monoclinic HfZr5Ga3O3 in Cm, #8 | DFT (r2SCAN) | mean density of states in a window of roughly ±0.4 eV centred on EF: 0.645 states/eV per atom | frequency of the highest optical mode at Γ in the computed cell: 448.2 1/cm | mixing enthalpy with respect to R3m Hf2GaO and R3m Zr2GaO: -2.349 meV/atom
tetragonal CaAlIn in I4/mmm, #139 | DFT (r2SCAN) | formation energy per atom: -0.34 eV per atom
rhombohedral Sr3Lu4O9 in R3, #146 | DFT (PBEsol) | Debye temperature derived from elastic moduli: 364.2 K
Pd2CuSn in I4/mmm, -3% biaxial strain in the (010) plane | DFT (PBEsol) (remark: without LO-TO splitting) | ω_max(Γ): 208 1/cm
cristobalite-type GeO2 in P4_12_12, #92 | DFT (PBEsol) (remark: without LO-TO splitting) | ω_max(Γ): 909 1/cm; vs experimental value: GeO2 (rutile-type, P42/mnm): highest zone-centre phonon 873 cm⁻¹ (300 K, micro-Raman spectroscopy)
trigonal BaPbBO3Br in P3, #143 | DFT (r2SCAN) | low-frequency dielectric constant: 8.7
monoclinic Ta2NbV3AsP5 in Cm, #8 | vdW-DF3-opt2 (remark: doubtful: it includes the strain energy of another functional's geometry) | formation energy per atom: -0.85 eV per atom
MnO in Cmc21, -2% biaxial strain in the (001) plane | DFT (PBEsol) (remark: doubtful: it relaxed to a cell whose proportions differ from the given one's by over 8%) | net spin moment: 0.00 Bohr magnetons per atom
In2P2S2Te5Se in P1, +1% uniaxial strain along [010] | DFT (PBEsol) | total energy per atom referenced to zero strain: 0.193 meV/atom | applied uniaxial stress (σ > 0 for tension): 0.200 GPa
tetragonal HfS in I4_1md, #109 | DFT (PBEsol) | mean atomic volume: 16.7 Å^3/atom
monoclinic AgBS2 in Cc, #9, at 4 gigapascals | r2SCAN0 | computed bandgap: 2.62 eV
tetragonal Mg2PbZnSe4 in I-42m, #121 | DFT (PBEsol) | softest optical mode frequency at q = 0 (negative if unstable): 48.82 1/cm | average ε∞: 6.676 | static refractive index n(0) averaged over directions: 2.584 | extraordinary minus ordinary refractive index: -0.165
tetragonal LaSc2InN4 in P4/mmm, #123 | hybrid DFT (HSE06) | computed bandgap: 0.00 eV
tetragonal NiAgIn4 in P4/mmm, #123 | DFT (PBEsol) | resistivity–mean free path product in the basal plane: 10.20 10⁻¹⁶ Ω m² | ρ0 × λ (∥ c): 12.51 10⁻¹⁶ Ω m² | ν (Hill average): 0.335 | longitudinal sound velocity vl (polycrystalline): 3.710 km/s | transverse wave speed cT in a polycrystalline solid: 1.848 km/s | Debye temperature derived from elastic moduli: 223.2 K
hexagonal ZrV2B6 in P6/mmm, #191 | PET-OMAD-S (machine-learned potential) | softest optical mode frequency at q = 0 (negative if unstable): 246.6 1/cm
tetragonal Mg2ScPd3 in P4/mmm, #123, +3% strain along the [110] axis, no transverse cell relaxation | PET-OMAD-S (machine-learned potential) | softest optical mode frequency at q = 0 (negative if unstable): 78.99 1/cm
tetragonal NaGaSe2 in I-42d, #122 | DFT (r2SCAN) | softest optical mode frequency at q = 0 (negative if unstable): 57.73 1/cm
orthorhombic In4NAs3 in Amm2, #38 | DFT (PBEsol) | mean density of states in a window of roughly ±0.2 eV centred on EF: 0.172 states/eV per atom
orthorhombic TaPt2 in Cmcm, #63, strained +3% in shear between [001] and [100] | DFT (PBEsol) | softest optical mode frequency at q = 0 (negative if unstable): 60.96 1/cm
cubic MgHfIrAl in F-43m, #216 | PBEsol+D3(BJ)-ATM | directional harmonic mean hole mass ⟨1/mh*⟩⁻¹: 0.625 m_0 | G_VRH: 74.70 GPa | Young's modulus E in the Hill approximation: 194.8 GPa | elastic constant C11: 212.2 GPa | elastic constant C12: 142.8 GPa
cubic BaCaY4O8 in F-43m, #216 | DFT-LDA | directional harmonic mean hole mass ⟨1/mh*⟩⁻¹: 1.711 m_0
orthorhombic Cs2PdSe2 in Immm, #71 | PBEsol+DMFT | computed bandgap: 1.29 eV
orthorhombic In4AuSb2As3 in Imm2, #44 | MACE-MPA-0 (machine-learned potential) | G_VRH: 17.05 GPa | Young's modulus E in the Hill approximation: 45.76 GPa | frequency of the highest optical mode at Γ in the computed cell: 206.0 1/cm | mixing enthalpy with respect to Imm2 In4AuSb5 and Imm2 In4AuAs5: -7.065 meV/atom | ν (Hill average): 0.342 | longitudinal sound velocity vl (polycrystalline): 3.436 km/s
monoclinic Sr2CaIn2As4 in C2/m, #12 | PET-OMat-S (machine-learned potential) (remark: doubtful: the cell and its end members may not have kept one structure) | mixing enthalpy with respect to C2/m Sr3In2As4 and C2/m Ca3In2As4: -4.633 meV/atom
rhombohedral Ca2Rh3Mg in R-3m, #166 | PET-OMat-S (machine-learned potential) (remark: without LO-TO splitting) | ω_max(Γ): 335 1/cm
PbGa2Te4 in Cccm | hybrid DFT (HSE06) | formation energy per atom: -0.43 eV per atom
rhombohedral MgHg2Sn2Se5 in R3m, #160 | DFT (r2SCAN) | mean density of states in a window of roughly ±0.2 eV centred on EF: 0.178 states/eV per atom
trigonal BaSbAsO6 in P312, #149 | hybrid DFT (HSE06) | conduction-band effective mass: 0.43 m_0
Ca3Sn2PbTe6 in C2/m, +1% biaxial strain in the (001) plane, other dimensions held | DFT (r2SCAN) (remark: without LO-TO splitting) | ω_max(Γ): 159 1/cm
Bi2O2Se in I4/mmm, +3% biaxial strain in the (100) plane | DFT (r2SCAN) | computed minimum direct energy gap: 1.363 eV
rhombohedral GeBi2Te4 in R-3m, #166, -1.5% strain along the [0001] axis, no transverse cell relaxation | r2SCAN+rVV10 | softest optical mode frequency at q = 0 (negative if unstable): 31.15 1/cm
orthorhombic Ca2ZnTe2S in Immm, #71 | BEEF-vdW | directional harmonic mean hole mass ⟨1/mh*⟩⁻¹: 0.496 m_0